Computed values

* W-Cu compound W₂Cu in #69: DFT (PBEsol) isotropic aggregate VS 2.325 km s⁻¹, Debye temperature derived from elastic moduli 319.4 K
* CuGa₃As₂Te₂ in #115, +1% (110) biaxial strain: GAM E(ε) − E(0) 1.075 meV/atom, mean in-plane stress σ∥ (positive = tensile) 0.707 GPa
* lanthanum silver gold oxide (La₂AgAuO₆) in #6: DFT (PBEsol) cell volume per atom 15 Å^3/atom
* ordered SnS₀.₂₅Se₀.₂₅Te₀.₅ in #166, under 6 GPa pressure: vdW-DF2 calculated band-gap energy 0.0 eV
* trigonal silver dicyanamide: DFT (PBEsol) cell volume per atom 15 Å^3/atom [measured: AgC2N3 (Pnma): volume = 14.53 Å³/atom (diffraction)]
* Hf-Ti-Ag compound Hf₂TiAg in #123: DFT (PBEsol) Debye temperature derived from elastic moduli 266.5 K
* Zr2AsPTeSe in Cm: MS-B86bl cell volume per atom 21 Å^3/atom
* CoI3 in R-3, at 1.5 GPa: hybrid DFT (HSE06) calculated band-gap energy 1.5 eV
* Mg2AlBiO6 in R3: DFT (PBEsol) static k value 13
* HfAs₂O₆F₂ in #164: rVV10 cell volume per atom 15 Å^3/atom
* 3R-ScCuO₂: rigid-ion Morse (force field) lowest zone-centre optic mode frequency (negative when imaginary) -41.03 1/cm
* Rb4Li4Te3Se in I4mm: hybrid DFT (HSE06) formation enthalpy -1.2 eV per atom
* TaTiMo4 in P-3m1: DFT (PBEsol) electronic density of states near the Fermi level (within about 0.2 eV) 0.727 states/eV per atom, Voigt–Reuss–Hill shear modulus 78.35 GPa, isotropic Young's modulus in the Voigt–Reuss–Hill (VRH) scheme 211.6 GPa, elastic stiffness constant C11 351.4 GPa, elastic stiffness constant C12 168.1 GPa, elastic stiffness constant C13 201.4 GPa
* ordered Ga₀.₄Al₀.₂In₀.₄Sb in #160: DFT-LDA calculated band-gap energy 0.0 eV
* BaMg2O3 in Immm, +1.6% biaxial strain in the (100) plane, other dimensions held: DFT (r2SCAN) E(ε) − E(0) 4.874 meV/atom, mean in-plane stress σ∥ (positive = tensile) 3.955 GPa
* Co3NiV2Si6 in Fmm2: DFT (PBEsol) bulk elastic modulus 195 GPa
* InGa3P3Sb in R3m, +1% biaxial strain in the (0001) plane, other dimensions held: SevenNet-0 (machine-learned potential) (remark: without LO-TO splitting) maximum zone-center phonon frequency (no LO-TO splitting) 338 1/cm
* Cs₂Al₂P₂S in #12: DFT (r2SCAN) hole effective mass (harmonic mean over directions) 0.672 m₀
* lanthanum rhodium aluminum silicide (La₂Rh₂AlSi) in #99: HISS electronic density of states near the Fermi level (within about 0.2 eV) 0.354 states/eV per atom, Voigt–Reuss–Hill shear modulus 45.95 GPa, isotropic Young's modulus in the Voigt–Reuss–Hill (VRH) scheme 112.2 GPa, elastic stiffness constant C11 179.6 GPa, elastic stiffness constant C12 61.64 GPa, elastic stiffness constant C13 37.08 GPa
* palladium cadmium selenide (Pd₅CdSe) in #123, lattice parameters set to Pd₅InSe values: hybrid DFT (HSE06) calculated band-gap energy 0.0 eV
* NiAs-type BaO in P63/mmc: vdW-DF-C09 calculated minimum direct band gap 2.409 eV [measured: BaO (NaCl type, Fm-3m): smallest direct gap = 3.98 eV (single crystal, 2 K, direct gap at X point)]
* cobalt phosphosulfide (CoPS) in #31: hybrid DFT (HSE06) isotropic aggregate VS 5.047 km s⁻¹, Debye temperature derived from elastic moduli 697.9 K
* silver scandium iodide (AgScI₄) in #82, under 3 GPa pressure: DFT (PBEsol) static k value 7
* ordered Cd₀.₂Zn₀.₈S₀.₄Te₀.₆ in #160: Stillinger-Weber (force field) bulk elastic modulus 75 GPa
* Ti5In3 in Cmmm: DFT (PBEsol) (remark: without LO-TO splitting) maximum zone-center phonon frequency (no LO-TO splitting) 265 1/cm
* scandium indium cadmium selenide (ScInCdSe₃) in #63, lattice parameters set to ScInZnSe₃ values: r2SCAN0 calculated band-gap energy 2.5 eV
* NiCuC₄N₄ in #63: BEEF-vdW (remark: doubtful: it relaxed to a cell whose proportions differ from the given one's by over 8%) cell volume per atom 17 Å^3/atom
* TiAs2O6F2 in P-3: DFT (r2SCAN) calculated minimum direct band gap 3.753 eV
* potassium scandium sulfide (KScS₂) in #166: SCAN (remark: doubtful: it includes the strain energy of another functional's geometry) formation enthalpy -2.1 eV per atom
* ordered VSe₁.₂₅S₀.₇₅ in #8: r2SCAN+D3(BJ) average bond length from Se to its 3 closest atoms 2.493 Å, average bond length from S to its 3 closest atoms 2.351 Å
* Mg3Y3AgSi2 in P-62m: DFT (PBEsol) elastic stiffness constant C33 112.2 GPa, elastic stiffness constant C44 71.91 GPa, ν (Hill average) 0.220, longitudinal wave velocity of the polycrystalline aggregate 5.721 km s⁻¹, isotropic aggregate VS 3.429 km s⁻¹, Debye temperature derived from elastic moduli 407.6 K
* nickel boride (NiB₄) in #166, +2% (0001) biaxial strain: hybrid DFT (HSE06) electronic density of states near the Fermi level (within about 0.2 eV) 0.113 states/eV per atom, E(ε) − E(0) 7.416 meV/atom, mean in-plane stress σ∥ (positive = tensile) 8.200 GPa